Calculated properties

Task: estimate the LDA result for tetragonal WSi2 (space group No. 139) (-3.6% biaxial strain in the (001) plane, other dimensions held).
Answer: density of states within about 0.2 eV of the Fermi energy 0.089 states/eV per atom, strain energy 70.34 meV/atom and average of the two in-plane principal stresses (tension taken as positive) -25.21 GPa

Q: What does rev-vdW-DF2 give for OsRuB4 (space group No. 25) (+1% biaxial strain in the (001) plane)?
A: The density of states within about 0.2 eV of the Fermi energy is 0.217 states/eV per atom.

Task: estimate the PBEsol result for AuAlSe2 (space group No. 160).
Answer: E_form -0.33 eV/atom

Q: What does HSE03 give for baddeleyite-type TiO2 (space group No. 14) (-1.5% biaxial strain in the (010) plane, other dimensions held)?
A: The theoretical VBM–CBM gap is 3.33 eV.
In the lab, unstrained TiO2 (anatase, I41/amd) shows a band gap of 3.3 eV (powder, UV-vis diffuse reflectance).